Simulation summary

Measurements on ScVO4 (I41/a) find a highest zone-centre phonon of 826.1 cm⁻¹ (powder, Raman). Within r²SCAN, scheelite-type ScVO4 in I41/a (remark: without LO-TO splitting) is found to have a top zone-centre optical mode of 839 cm-1.

Within GGA-PBEsol, orthorhombic GaRu5 in Cmmm, No. 65 (lattice parameters set to Fe5Ga values) (remark: without LO-TO splitting) is found to have a top zone-centre optical mode of 409 cm-1.